Computed values

Within r²SCAN, Hf2Ir3Ni3 (space group Pmmm) is found to have an a-axis length of 3.853 Å, a cell length b of 3.869 Å, a c lattice constant of 7.561 Å, a calculated density of 16.35 g/cc, an average distance from each atom to its closest neighbor of 2.690 Å and a d_min(Ir–first shell) of 2.683 Å.

C5H5FBrN (space group P21/m) (at 1.5 gigapascals) was studied in HSE06+D3, where its a-axis length equals 6.431 Å, its cell length b equals 5.808 Å, its c lattice constant equals 8.014 Å, its calculated density equals 2.034 g/cc, its average distance from each atom to its closest neighbor equals 1.188 Å and its d_min(N–first shell) equals 1.062 Å.

Within GGA-PBEsol, gadolinium nickel phosphide (GdNi2P2) (space group I4/mmm) is found to have an a-axis length of 3.849 Å, a c lattice constant of 9.321 Å, a calculated density of 8.095 g/cc, an average distance from each atom to its closest neighbor of 2.395 Å, a d_min(Ni–first shell) of 2.254 Å and a longest Ni–neighbour distance in the first coordination sphere of 2.254 Å.

Within r²SCAN+D3(BJ), C2F3N (space group P21/c) (at 1.5 GPa) is found to have an a-axis length of 4.241 Å, a cell length b of 9.051 Å, a c lattice constant of 7.917 Å, a calculated density of 2.079 g/cc, an average distance from each atom to its closest neighbor of 1.269 Å and a mean first-shell distance ⟨R⟩ for the F site of 1.330 Å.

rubidium lead rhodium fluoride (RbPbRhF6) (space group F-43m) (at 2 gigapascals) was studied in HSE06, where its a-axis length equals 8.073 Å, its calculated density equals 6.432 g/cc, its average distance from each atom to its closest neighbor equals 2.157 Å, its d_min(Rh–first shell) equals 1.958 Å, its longest Rh–neighbour distance in the first coordination sphere equals 1.958 Å and its relative volume variation equals -4.167 %.

Within r²SCAN, tantalum arsenide (TaAs2) (space group C2/m) (biaxially strained by +2% in the (001) plane) is found to have an a-axis length of 9.555 Å, a cell length b of 3.490 Å, a c lattice constant of 7.794 Å, a calculated density of 9.836 g/cc, an average distance from each atom to its closest neighbor of 2.626 Å and a d_min(Ta–first shell) of 2.675 Å. When TaAs2 (monoclinic C2/m) is measured, a = 9.343, b = 3.386, c = 7.762 Å (X-ray powder diffraction, on the paper's own axes). When unstrained TaAs2 (NbAs2 type, C2/m) is measured, the density is 10.34 g/cm³ (X-ray density, X-ray diffraction).

SnH3BrClF (space group Pnma) was studied in r²SCAN+D3(BJ), where its a-axis length equals 10.65 Å, its cell length b equals 7.041 Å, its c lattice constant equals 7.918 Å, its calculated density equals 2.865 g/cc and its average distance from each atom to its closest neighbor equals 1.893 Å.

Within r²SCAN, Y12AlSn3 (space group P4/mmm) is found to have an a-axis length of 4.822 Å, a c lattice constant of 19.28 Å, a calculated density of 5.371 g/cc and an average distance from each atom to its closest neighbor of 3.395 Å.

Within r²SCAN, intermetallic IrCo4Ni2 (space group R3m) (biaxially strained by -2% in the (0001) plane) is found to have an a-axis length of 2.500 Å, a c lattice constant of 43.21 Å, a calculated density of 11.61 g/cc, an average distance from each atom to its closest neighbor of 2.464 Å, a d_min(Co–first shell) of 2.449 Å and a longest Co–neighbour distance in the first coordination sphere of 2.634 Å.

MnFeCoNi (space group I-4m2) was studied in GGA-PBEsol, where its a-axis length equals 3.461 Å, its c lattice constant equals 6.918 Å, its calculated density equals 9.155 g/cc and its average distance from each atom to its closest neighbor equals 2.447 Å.

Within r²SCAN, intermetallic Ti6CoBi (space group Pm-3) (at 6 gigapascals) is found to have an a-axis length of 5.022 Å, a calculated density of 7.277 g/cc, an average distance from each atom to its closest neighbor of 2.445 Å and an average Co-site bond length (12 nearest neighbors) of 2.767 Å.

intermetallic Nb2WCo4Ag (space group Pmmm) was studied in r²SCAN, where its a-axis length equals 3.729 Å, its cell length b equals 3.822 Å, its c lattice constant equals 7.518 Å, its calculated density equals 11.05 g/cc, its average distance from each atom to its closest neighbor equals 2.570 Å and its d_min(Co–first shell) equals 2.512 Å.

Within r²SCAN, magnesium titanium oxide (MgTi2O4) (space group Cmcm) (biaxially strained by +3% in the (001) plane) is found to have an a-axis length of 2.965 Å, a cell length b of 9.869 Å, a c lattice constant of 9.723 Å, a calculated density of 4.297 g/cc, an average distance from each atom to its closest neighbor of 2.035 Å and a d_min(Mg–first shell) of 2.089 Å. Measurements on unstrained MgTi2O4 (spinel, Fd-3m) find a density of 4.05 g/cm³ (pycnometry).

C20H19NO4 (space group P-1) (-1.2% biaxial strain in the (010) plane) was studied in rVV10, where its a-axis length equals 9.134 Å, its cell length b equals 10.02 Å, its c lattice constant equals 10.69 Å, its calculated density equals 1.376 g/cc, its average distance from each atom to its closest neighbor equals 1.157 Å and its d_min(N–first shell) equals 1.029 Å.

zirconium selenide (ZrSe3) (space group P21/m) (ε_[001] = +0.8%, uniaxial) was studied in HSE06+D3, where its a-axis length equals 5.399 Å, its cell length b equals 3.746 Å, its c lattice constant equals 9.719 Å, its calculated density equals 5.596 g/cc, its average distance from each atom to its closest neighbor equals 2.529 Å and its d_min(Zr–first shell) equals 2.724 Å. When ZrSe3 (P21/m) is measured, a = 5.411, b = 3.749, c = 9.44 Å (on the paper's own axes).

Within r²SCAN, intermetallic La3Cu (space group Pnma) is found to have an a-axis length of 7.146 Å, a cell length b of 10.48 Å, a c lattice constant of 6.722 Å, a calculated density of 6.334 g/cc, an average distance from each atom to its closest neighbor of 2.984 Å and a d_min(Cu–first shell) of 2.971 Å.